KCdYF<sub>6</sub> [P312, no. 149]
functional: GGA-PBEsol
m<sub>e</sub>*: 0.66 m_e

CaMg<sub>2</sub>Sb<sub>2</sub> [P-3m1, no. 164], P = 2 GPa
functional: GGA-PBEsol
lattice parameter a: 4.586 Å
unit-cell edge length c: 7.327 Å
mass per unit volume: 4.135 g cm⁻³
average nearest-neighbour interatomic distance: 2.884 Å
distance from magnesium to the closest atom in its first coordination shell: 2.811 Å
longest Mg bond length in the first coordination shell: 2.880 Å
lab value: CaMg2Sb2 (Al2CaSi2 type, P-3m1) at ambient pressure: density 3.95 g/cm³ (direct density measurement); CaMg2Sb2 (P-3m1) at ambient pressure: a = 4.649, c = 7.561 Å (polycrystal, powder X-ray diffraction)

BaRh<sub>3</sub>Ga<sub>2</sub> [P6/mmm, no. 191]
functional: r²SCAN
density of states within about 0.2 eV of the Fermi energy: 0.400 states/eV per atom
directionally averaged bare plasma frequency: 5.241 eV
basal-plane Drude plasma energy ħω_p: 3.569 eV
ω<sub>p</sub> ∥ c: 7.545 eV
ρ<sub>0λ</sub> averaged over transport directions: 13.10 10⁻¹⁶ Ω m²
ρλ perpendicular to the c-axis: 23.23 10⁻¹⁶ Ω m²

Ta<sub>2</sub>Ti<sub>3</sub>Mn [R-3m, no. 166]
functional: SCAN+rVV10
density of states within about 0.2 eV of the Fermi energy: 0.807 states/eV per atom

PtAu<sub>5</sub> [Cmmm, no. 65]
functional: r2SCAN+rVV10
formation enthalpy: 0.01 eV atom⁻¹

SrCd2C3N6 [C2/m]
functional: GGA-PBEsol
longitudinal wave speed c<sub>L</sub> in a polycrystal: 5.131 km s⁻¹
shear sound speed (polycrystalline): 2.212 km s⁻¹
Θ<sub>D</sub> (elastic): 307.5 K

SbN<sub>2</sub>SeS [C2/m, no. 12]
functional: HSE06+D3(BJ)
formation enthalpy: -0.08 eV atom⁻¹

ordered TiS<sub>0.5</sub>Se<sub>1.25</sub>Te<sub>0.25</sub> [P3m1, no. 156]
functional: BEEF-vdW
formation enthalpy: -1.11 eV atom⁻¹

Li2InAlSe3S [P1]
functional: GGA-PBEsol
m<sub>e</sub>*: 0.27 m_e

ordered PbZnSe<sub>1.5</sub>Te<sub>0.5</sub> [Cm, no. 8]
functional: r²SCAN
remark: doubtful
m<sub>e</sub>*: 0.25 m_e

Mg<sub>2</sub>AgInSe<sub>4</sub> [I-42m, no. 121], P = 3 GPa
functional: r²SCAN
ε<sub>s</sub>: 7.8

Lu<sub>2</sub>IrNi<sub>3</sub> [R-3m, no. 166]
functional: r²SCAN
density of states within about 0.2 eV of the Fermi energy: 0.885 states/eV per atom

Zn4SSe2Te [Pmm2]
functional: r2SCAN+D3(BJ)-ATM
mean clamped-ion dielectric constant: 6.588
direction-averaged n(0): 2.567

CaCdCu4O6 [Pmm2]
functional: optB88-vdW
formation enthalpy: -1.27 eV atom⁻¹

WOBr<sub>3</sub> [C2/m, no. 12], +2% strain along [100], no Poisson relaxation
functional: rVV10
remark: without LO-TO splitting
top zone-centre optical mode: 540 cm-1

CrNiP [P-62m]
functional: SevenNet-0 (machine-learned potential)
softest optical mode frequency at q = 0 (negative if unstable): -41.40 cm-1

ZrS<sub>2</sub> [P6<sub>3</sub>mc, no. 186]
functional: HSE06+D3
remark: without LO-TO splitting
top zone-centre optical mode: 361 cm-1
lab value: ZrS2 (P-3m1): highest zone-centre phonon 335 cm⁻¹ (Raman at room temperature)

AgBS<sub>2</sub> [I-42d, no. 122]
functional: GGA-PBEsol
ε<sub>s</sub>: 9.9

ordered MgS<sub>0.8</sub>Se<sub>0.2</sub> [C2/m, no. 12]
functional: PET-OMat-S (machine-learned potential)
compression modulus: 71 GPa

InAl5N4As2 [R3], +2.4% biaxial strain in the (0001) plane
functional: GW (G₀W₀@r2SCAN)
theoretical band gap: 2.02 eV

wurtzite BeTe [P6<sub>3</sub>mc, no. 186], biaxially strained by +1.5% in the (11-20) plane
functional: GW (G₀W₀@r2SCAN)
theoretical band gap: 3.18 eV
lab value: unstrained BeTe (F-43m): band gap 2.8 eV (indirect)

CsLiHgSe<sub>2</sub> [I-4m2, no. 119]
functional: PBEsol+D3(BJ)
directional harmonic mean hole mass ⟨1/m<sub>h</sub>*⟩⁻¹: 0.302 m_e

Ga<sub>2</sub>Te<sub>3</sub> [P2<sub>1</sub>/m, no. 11]
functional: GGA-PBEsol
remark: without LO-TO splitting
top zone-centre optical mode: 234 cm-1

ordered Cd<sub>0.75</sub>Zn<sub>0.25</sub>S<sub>0.5</sub>Te<sub>0.5</sub> [P3m1, no. 156], P = 6 GPa
functional: Stillinger-Weber (force field)
atomic volume: 25.4 Å³/atom